Simulation summary

Pt$_3$Cu (Pm-3m), lattice parameters set to Au$_3$Cu values / r2SCAN meta-GGA / electron-phonon resistivity at 300 K: 15.5 μΩ·cm
CaCN2 (R-3m) / PET-OMat-S (machine-learned potential) / cell volume per atom: 14.9 Å^3/atom [experiment: volume = 14.54 Å³/atom (diffraction)]
L12 ScAl3 (Pm-3m) / DFT (PBEsol) / enthalpy of formation: -0.48 eV atom⁻¹ [experiment: formation enthalpy = -174 kJ/mol, or -0.451 eV/atom (L12 ordered cubic, 300 K)]
zinc blende AlP / DFT (PBEsol) / cell volume per atom: 20.4 Å^3/atom
rock salt BaTe, +2% biaxial (110) strain at constant perpendicular cell length / HSE06@PBE / computed band gap: 2.21 eV
KLiI$_2$ (P4/mmm) / PBE+D3(BJ) / cell volume per atom: 35.7 Å^3/atom
hcp Mg / r2SCAN meta-GGA / phonon-limited in-plane resistivity ρ$_{ab}$ at 300 K: 4.389 μΩ·cm / phonon-limited resistivity along the c axis at 300 K: 3.716 μΩ·cm / electron-phonon mass enhancement parameter λ: 0.230 / 300 K electron mean free path: 26.94 nm [experiment: resistivity = 4.5 μΩ cm (hcp, in the basal plane, 293 K), resistivity = 3.94 μΩ cm (single crystal, along c, 300 K), electron–phonon coupling constant = 0.35 (recommended thermodynamic lambda)]
HfWN (P3m1) / r2SCAN meta-GGA (remark: without LO-TO splitting) / highest Γ-point phonon frequency: 564 cm⁻¹
InB$_2$N$_2$P (P3m1) / DFT (PBE) / computed lowest direct bandgap: 0.298 eV
CsCl-type SbIn / DFT (PBE) / near-Fermi-level density of states (DOS, window half-width ≈ 0.2 eV): 0.591 states/eV per atom / ⟨v$_F$⟩: 11.44 10⁵ m/s / polarization-averaged intraband plasma energy: 9.268 eV / direction-averaged ρλ: 7.194 10⁻¹⁶ Ω m²
TiCoCu$_2$ (P4mm) / DFT (PBEsol) / cell parameter a: 3.038 angstrom / cell parameter along the c axis: 5.243 angstrom / ρ$_{calc}$: 8.026 g cm⁻³ / average nearest-neighbor distance: 2.449 angstrom
Ru$_2$Al$_3$ (I4/mmm) / r2SCAN meta-GGA / electron-phonon resistivity at 300 K: 8.4 μΩ·cm
TiHfCAs (P3m1) / revPBE / computed band gap: 0.00 eV
MgZn$_2$O$_3$ (P3m1), uniaxial [0001] strain of +1% / PBE+D3 (remark: doubtful: the cell isn't fully relaxed) / strain energy: 0.835 meV atom⁻¹ / tension-positive uniaxial stress: 1.624 GPa
wurtzite CdSe (P6$_3$mc), P = 2 GPa / DFT (PBEsol) / bulk modulus B: 61 GPa [experiment: CdSe (wurtzite, P63mc) at ambient pressure: bulk modulus = 53 GPa]
wurtzite ZnO (P63mc), at 8 GPa / DFT (PBEsol) / volume strain ε$_V$: -4.792 %
β-SiC, uniaxial [001] strain of +2% / mBJ / computed band gap: 2.21 eV [experiment: unstrained SiC (3C, F-43m): band gap = 2.2 eV (298 K)]
2H-AlN, (0001)-plane biaxial strain: -1.5% / DFT-LDA / cell volume per atom: 10.1 Å^3/atom [experiment: unstrained AlN (P63mc): volume = 10.43 Å³/atom (diffraction)]
MgZnO$_2$ (P4/mmm), [001], [100] shear strain component = +4.5% / PBE+D3(BJ) (remark: doubtful) / m$_h$* (harmonic average over directions): 0.754 m0
rock-salt YS (Fm-3m) / r2SCAN meta-GGA / electron-phonon resistivity at 300 K: 25.8 μΩ·cm
In (I4/mmm), +1.5% biaxial strain in the (110) plane / r2SCAN meta-GGA / cell volume per atom: 26.2 Å^3/atom [experiment: unstrained In (I4/mmm): volume = 26.14 Å³/atom (diffraction)]
cubic NbC, P = 5 GPa / DFT (PBEsol) / cell parameter a: 4.426 angstrom / ρ$_{calc}$: 8.039 g cm⁻³ / average nearest-neighbor distance: 2.213 angstrom / min. C–1NN distance: 2.213 angstrom / longest C–neighbour distance in the first coordination sphere: 2.213 angstrom / volume strain ε$_V$: -1.498 % [experiment: NbC (Fm-3m) at ambient pressure: density = 7.788 g/cm³; NbC (γ, fcc (rock-salt), Fm-3m) at ambient pressure: a = 4.461 Å]
cubic perovskite CsHgF$_3$, P = 2.5 GPa / HSE06@PBE / computed band gap: 2.58 eV
GaAl2AsSb2 (I-4m2) / PW91 / computed band gap: 0.36 eV